We ran r²SCAN on HfZrO4 in R-3m, No. 166 and found that its volume per atom is 11 A^3/atom.

We ran r²SCAN+U on Co2F3 in R-3c and found that its volume per atom is 11 A^3/atom.

We ran r²SCAN on Li4NiTeO6 in C2/m, No. 12 and found that its volume per atom is 9 A^3/atom.

When Sr(OH)2·2H2O in Fmm2, No. 42 is calculated with r²SCAN+rVV10, the volume per atom is 10 A^3/atom.

When Ca3PbH2 in Cmcm is calculated with GGA-PBE, the volume per atom is 23 A^3/atom. Experiment gives Ca3PbH2 (Cmcm) a volume of 22.45 Å³/atom (296 K, diffraction).

When AgBi2S3Cl in P21/m is calculated with GGA-PBE, the volume per atom is 24 A^3/atom. As measured, it has a volume of 23.39 Å³/atom (diffraction).

When Gd3PSe3 in R3c, No. 161 is calculated with GGA-PBE, the volume per atom is 24 A^3/atom.

We ran r²SCAN+U on LiNbO3-type MnTiO3 and found that its volume per atom is 11 A^3/atom. In experiments on MnTiO3 (R-3), the volume is 10.89 Å³/atom (diffraction).

When Hf3Fe2Ni2Si4 in Imm2 is calculated with r²SCAN, the volume per atom is 14 A^3/atom.

We ran r²SCAN+U on Sr2La4Ni3O11 in Immm, No. 71 and found that its volume per atom is 14 A^3/atom.

When NiPO4 in C2/c is calculated with r²SCAN, the volume per atom is 10 A^3/atom.

We ran r²SCAN on WMoC2 in P-6m2, No. 187 and found that its volume per atom is 10 A^3/atom.

When CrP2O6 in I4122, No. 98 is calculated with GGA-PBE, the volume per atom is 29 A^3/atom.

We ran GGA-PBEsol on LT-TiPtGe and found that its volume per atom is 17 A^3/atom.

When LaBi3O4Te2 in C2/m, No. 12 is calculated with r²SCAN+D4, the volume per atom is 21 A^3/atom.

When Mg3Pt in P63/mmc, No. 194 is calculated with r²SCAN, the volume per atom is 19 A^3/atom. As measured, it has a volume of 18.87 Å³/atom (diffraction).

When SnTa3S6 in P63/mcm, No. 193 is calculated with r²SCAN, the volume per atom is 21 A^3/atom.

We ran r²SCAN on YNi4CuP3 in Cmcm, No. 63 and found that its volume per atom is 13 A^3/atom.

When SrAlSiH in P3m1, No. 156 is calculated with r²SCAN, the volume per atom is 19 A^3/atom.

We ran r²SCAN on ZrPtSn in Pnma, No. 62 and found that its volume per atom is 20 A^3/atom.

When Sr2LaBi2F13 in Cm, No. 8 (no spin) is calculated with GGA-PBE, the volume per atom is 16 A^3/atom.

We ran r²SCAN on TiTaC2 in P63/mmc, No. 194 and found that its volume per atom is 11 A^3/atom.

When Mn2RhGe in F-43m, No. 216 is calculated with r²SCAN, the volume per atom is 14 A^3/atom.

We ran r²SCAN+rVV10 on LaNd3Ge2S2 in I4/mmm and found that its volume per atom is 26 A^3/atom.